First-principles data

At the HSE06@PBE level, Ge3O8Sn [P2, #3] (under uniaxial strain of +2% in the [001] direction, other dimensions fixed) shows a calculated band gap of 3.0 eV.
According to PBEsol, Ni3Ru3ScZr [P-4m2, #115] (under an applied pressure of 7.5 GPa) has a calculated band gap of 0.0 eV.
At the PBE level, HfMoP2 [Imm2, #44] shows a lattice constant a of 3.261 Å, a lattice constant b of 3.423 Å, a lattice constant c of 11.58 Å, a density of 8.647 g/cm³, a mean distance to the nearest neighbour of 2.507 Å and a shortest distance from Hf to its first shell of neighbours of 2.587 Å.
According to CHGNet 0.3.0 (machine-learned potential), SnGeSe2 [R-3m] (-2.4% biaxial strain in the (0001) plane) has a volume of 25 Å³ per atom.
According to PBE, Ag3Cu3Sn2 [Amm2, #38] (+2% biaxial strain in (010), no Poisson relaxation) has a density of states within about 0.2 eV of the Fermi level of 0.305 states/eV per atom and a mean in-plane stress, positive in tension of 3.297 GPa.
According to PET-OMat-S+D3(BJ) (machine-learned potential), As2Ba4O [I4/mmm, #139] (lattice fixed to that of Ba4Sb2O) has an elastic constant C44 of 15.50 GPa.
At the SevenNet-l3i5+D3(BJ) (machine-learned potential) level, AgBr4Li3 [R-3m, #166] shows a bulk modulus of 34 GPa.
According to PET-OMAD-S (machine-learned potential), Sb2SnTe4 [I-4m2, #119] (uniaxial strain ∥ [001]: -3%) has an energy relative to the unstrained cell of 9.915 meV/atom and a uniaxial stress, positive in tension of -3.431 GPa.
According to WC, InPd2Sn [P4/mmm, #123] has a mean Fermi velocity of 8.305 10⁵ m/s.
At the rev-vdW-DF2 level, AgCl2Li [P4/mmm, #123] shows a mean electron mass of 0.30 electron masses.
At the PBE level, Al2FeLa3O9 [P4/mmm, #123] (uniaxial strain ∥ [001]: -3%) shows a lattice constant a of 3.848 Å, a lattice constant c of 11.18 Å, a density of 6.727 g/cm³, a mean distance to the nearest neighbour of 2.045 Å, a shortest distance from O to its first shell of neighbours of 1.839 Å and a longest distance from O to its first shell of neighbours of 1.924 Å.
According to LDA, niobium(V) oxide [Pmmn, #59] (under biaxial strain of +0.75% in the (010) plane) has a volume of 14 Å³ per atom. Experiment gives unstrained Nb2O5 (C2/c) a volume of 11.91 Å³/atom (diffraction).
According to LDA, B2Fe2Y [I4/mmm, #139] has a density of states within about 0.2 eV of the Fermi level of 0.741 states/eV per atom, a spin polarisation near the Fermi level of -45.87 % and a largest spin moment on one atom of 0.768 μB.
At the PBE+D3(BJ) level, antimony sulfide [C2/m, #12] (under biaxial strain of +1.5% in the (001) plane) shows a lattice constant a of 14.25 Å, a lattice constant b of 3.856 Å, a lattice constant c of 8.853 Å, a density of 4.662 g/cm³, a mean distance to the nearest neighbour of 2.516 Å and a shortest distance from Sb to its first shell of neighbours of 2.488 Å. When unstrained Sb2S3 (Pnma) is measured, the density is 4610 kg/m³.
At the SevenNet-l3i5 (machine-learned potential) level, Sc4InN5 [C2/m] (-1% biaxial strain in the (001) plane) shows a volume of 12 Å³ per atom.
According to PBE, NaLaFeTaO6 [F-43m] (remark: doubtful) has an energy of formation of -2.4 eV per atom.
At the PBE level, a 2D form of molybdenum ditelluride (both in-plane lattice constants changed by +1%) shows a lowest optical phonon at the zone centre (negative if imaginary) of 112.6 cm⁻¹.
According to PET-OMat-S (machine-learned potential), a 2D form of Hf2PTe2 has an energy of formation of -1.1 eV per atom.
At the PBE level, AuK2P [Cmcm, #63] shows a volume of 29 Å³ per atom. Experimentally, AuK2P (Cmcm) has a volume of 27.90 Å³/atom (diffraction).
At the GFN1-xTB (tight binding) level, GeSi2 [P-3m1, #164] (under biaxial strain of -1% in the (0001) plane) (remark: without LO-TO splitting) shows a top optical phonon of 451 cm⁻¹.
At the PBE level, AgAlCr4S8 [F-43m] shows a largest spin moment on one atom of 2.917 μB.
According to PET-OMAD-S (machine-learned potential), cubic barium zirconate (uniaxial strain ∥ [111]: +0.8%) has an energy relative to the unstrained cell of 0.602 meV/atom and a uniaxial stress, positive in tension of 1.640 GPa.
At the PBEsol level, ZrMoN2 [P-6] shows a density of 7.807 g/cm³, a mean distance to the nearest neighbour of 2.085 Å, a lattice constant a of 5.229 Å and a lattice constant c of 5.800 Å.
According to MACE-MPA-0 (machine-learned potential), gold [Fm-3m, #225] (under an applied pressure of 7.5 GPa) has a volume of 17 Å³ per atom. Experiment gives Au (Fm-3m) at ambient pressure a volume of 16.96 Å³/atom (diffraction).
According to optB88-vdW, CdSeTeZn [R3m, #160] (remark: without LO-TO splitting) has a top optical phonon of 204 cm⁻¹.
At the PET-OMAD-S (machine-learned potential) level, Hg3ZnTe4 [P-4m2] shows an elastic constant C44 of 20.76 GPa, a Poisson's ratio (Hill average) of 0.349, a longitudinal speed of sound in a polycrystal of 2.873 km/s, a transverse speed of sound in a polycrystal of 1.384 km/s and an elastic Debye temperature of 144.6 K.
At the PBE level, ZnRh2O4 [Fd-3m] (+2% biaxial strain in the (001) plane, other dimensions held) shows an energy relative to the unstrained cell of 9.869 meV/atom and a mean in-plane stress, positive in tension of 7.038 GPa.
According to revPBE, N2NbTa [P-6m2, #187] has a density of states at the Fermi level of 0.184 states/eV per atom and a mean Fermi velocity of 4.620 10⁵ m/s.
According to PBE+D3, Al4Se3S [P3m1] has a hole mass (harmonic mean over directions) of 0.503 m_e.
At the PET-MAD-S 1.6 (machine-learned potential) level, TlNaBa2I6 [P4/mmm] shows a lowest optical phonon at the zone centre (negative if imaginary) of -80.93 cm⁻¹.
At the PBEsol level, NiPtRu2 [Pmmm, #47] shows a density of states within about 0.2 eV of the Fermi level of 1.431 states/eV per atom and a mean Fermi velocity of 2.985 10⁵ m/s.
At the PET-MAD-S 1.6 (machine-learned potential) level, Mo2P4ReTa [Pmm2, #25] (under biaxial strain of -2% in the (001) plane) shows an energy relative to the unstrained cell of 15.76 meV/atom and a mean in-plane stress, positive in tension of -9.016 GPa.